First-principles data

According to r2SCAN, orthorhombic CdCrF$_{7}$K$_{2}$ [No. 74] has a largest single-site spin moment (m$_{max}$) of 2.870 μB.
According to PBE, tetragonal Li$_{2}$OSeZn [No. 123] (uniaxial ε_[100] = +2.4%, ε$_{⊥}$ = 0) has a lowest q = 0 optical phonon frequency ν$_{opt}$ (minus sign if imaginary) of -53.78 cm⁻¹.
According to PBE, La2CoIn5Ga5 [I-4m2] (+1% biaxial strain in the (100) plane) has a density of states within about 0.4 eV of the Fermi energy of 0.402 states/eV per atom, a strain-induced change in total energy of 1.133 meV/atom and an average in-plane stress (tensile positive) of 0.729 GPa.
According to PBEsol, MgCd2Se3 [P21] (+1% uniaxial strain along [010], other dimensions held) (remark: doubtful: it relaxed to a cell whose proportions differ from the given one's by over 8%) has a theoretical min. direct gap of 1.119 eV.
According to PBEsol, tetragonal Cl$_{4}$CsIn [No. 137] has a volume per atom of 37.6 Å³ per atom.
At the MACE-MPA-0 (machine-learned potential) level, monoclinic GeHf$_{5}$N$_{8}$ [No. 6] (remark: without LO-TO splitting) shows a maximum zone-center phonon frequency (no LO-TO splitting) of 698 cm⁻¹.
At the PBE level, FeCoPdRh [Pmmm] shows a net spin moment of 1.39 μB/atom.
According to PBE+D3(BJ), trigonal HfTe$_{6}$VZr [No. 156] (+1.5% [1-100] uniaxial strain) has a ⟨ε$_{⊥}$⟩ of -0.380 %.
According to PET-OMat-S (machine-learned potential), trigonal Ge$_{2}$Si$_{3}$Sn [No. 156] (+1.2% (0001) biaxial strain) has a lowest q = 0 optical phonon frequency ν$_{opt}$ (minus sign if imaginary) of 53.34 cm⁻¹.
At the LAK level, orthorhombic Ir$_{2}$O$_{8}$RuTa [No. 35] shows a density of states within about 0.4 eV of the Fermi energy of 0.270 states/eV per atom, a near-E$_{F}$ spin polarization of 12.57 % and a largest single-site spin moment (m$_{max}$) of 1.121 μB.
At the r²SCAN+rVV10 level, AlSb (-1.5% (001) biaxial strain) shows a CBM effective mass of 0.30 mₑ. As measured, unstrained AlSb (F-43m) has an electron mass of 0.29 m_e (conductivity, X minima).
According to PBE, hexagonal Au$_{2}$Ba [No. 191] has a mean magnitude of the group velocity on the Fermi surface of 6.946 10⁵ m/s.
According to PBE, orthorhombic C$_{5}$HfNb$_{2}$Ta$_{2}$ [No. 44] has a length of lattice vector a of 3.193 Å, a lattice parameter b of 4.500 Å, a lattice parameter c of 15.96 Å, a crystallographic density D$_{x}$ of 11.39 g cm⁻³, a mean nearest-neighbour (NN) spacing of 2.242 Å and a distance from hafnium to the closest atom in its first coordination shell of 2.250 Å.
According to CHGNet 0.3.0 (machine-learned potential), cubic CaGeO$_{6}$Ti$_{2}$ [No. 225] (at 6 GPa) has a volume per atom of 11.3 Å³ per atom.
At the r2SCAN level, cubic AgLiMgSn [No. 216] shows a volume per atom of 18.7 Å³ per atom.
At the r²SCAN+D3(BJ) level, trigonal Ag$_{2}$AuSn [No. 156] (+0.5% (0001) biaxial strain) shows a theoretical band gap of 0.00 eV.
According to PBE+U, orthorhombic FeNb$_{2}$O$_{7}$Rb [No. 26] has a largest single-site spin moment (m$_{max}$) of 4.250 μB.
At the revTPSS level, hexagonal MoP [No. 194] shows a density of states within about 0.4 eV of the Fermi energy of 0.435 states/eV per atom.
According to rev-vdW-DF2, AlBN2 [Amm2] has a length of lattice vector a of 2.789 Å, a lattice parameter b of 6.117 Å, a lattice parameter c of 4.992 Å, a crystallographic density D$_{x}$ of 2.566 g cm⁻³ and a mean nearest-neighbour (NN) spacing of 1.537 Å.
According to PBE+D3(BJ), Ti2VS4Se2 [P3m1] (-2% biaxial strain in the (0001) plane) has a (0001) out-of-plane strain of 1.681 %.
According to PBE, tetragonal CaIrSi$_{3}$ [No. 107] has a crystallographic density D$_{x}$ of 5.973 g cm⁻³, a mean nearest-neighbour (NN) spacing of 2.521 Å, a length of lattice vector a of 4.217 Å, a lattice parameter c of 9.898 Å and an average Ca-site bond length (17 nearest neighbors) of 3.250 Å. In experiments on CaIrSi3 (I4mm), a = 4.196 Å (298 K, powder X-ray diffraction).
At the PBEsol level, tetragonal Ru$_{2}$TaTi [No. 123] (-1% [001] uniaxial strain) shows a density of states within about 0.2 eV of the Fermi energy of 0.782 states/eV per atom, a mean magnitude of the group velocity on the Fermi surface of 3.000 10⁵ m/s, a strain-induced change in total energy of 0.441 meV/atom and a stress along the uniaxial loading direction (positive for tension) of -0.798 GPa.
At the MACE-MPA-0 (machine-learned potential) level, rhombohedral Al$_{2}$MgO$_{4}$ [No. 160] shows a formation energy per atom of -3.08 eV/atom. Measurements on Al2MgO4 (spinel, Fd-3m) find a formation enthalpy of -2300.3 kJ/mol (298 K, internally consistent dataset, optimised value).
At the PBE level, orthorhombic GeMn$_{5}$NiSn [No. 38] shows a volume per atom of 12.9 Å³ per atom.
According to PBEsol, MnPtSb [F-43m] (remark: without LO-TO splitting) has a maximum zone-center phonon frequency (no LO-TO splitting) of 181 cm⁻¹.
At the GFN1-xTB (tight binding) level, 3R-Se$_{2}$W (remark: doubtful: it relaxed to a cell whose proportions differ from the given one's by over 8%) shows an elastic constant C$_{33}$ of 68.62 GPa, an elastic constant C$_{44}$ of 17.98 GPa and a Poisson's ratio from the Hill-averaged bulk and shear moduli of 0.206.
At the PET-OMAD-S (machine-learned potential) level, orthorhombic Cd$_{2}$Mg$_{2}$S$_{3}$Se [No. 65] (-2% (010) biaxial strain) (remark: without LO-TO splitting) shows a maximum zone-center phonon frequency (no LO-TO splitting) of 309 cm⁻¹.
At the PBE+D3(BJ) level, 1T-HfSe$_{2}$ [No. 164] (+0.5% (0001) biaxial strain) shows a lowest q = 0 optical phonon frequency ν$_{opt}$ (minus sign if imaginary) of 99.40 cm⁻¹.
According to PBE+D3(BJ), trigonal Nb$_{2}$S$_{3}$Se [No. 156] has a density of states within about 0.2 eV of the Fermi energy of 0.881 states/eV per atom, a shear modulus (VRH average) of 18.49 GPa, a Young's modulus (Voigt–Reuss–Hill average) of 49.90 GPa, an elastic constant C$_{11}$ of 171.2 GPa, an elastic constant C$_{12}$ of 59.93 GPa and an elastic constant C$_{13}$ of 13.47 GPa.
According to r²SCAN+rVV10, orthorhombic Mo$_{2}$S$_{3}$Te [No. 44] has a hole conductivity effective mass (directional harmonic mean) of 2.447 mₑ.
According to LDA, monoclinic O$_{2}$Ti [No. 15] has a volume per atom of 23.5 Å³ per atom. In experiments on O2Ti (P42/mnm), the volume is 10.41 Å³/atom (diffraction).
According to PBE, SnWO5 [Pmn21] (+0.8% uniaxial strain along [001]) has a theoretical min. direct gap of 1.295 eV.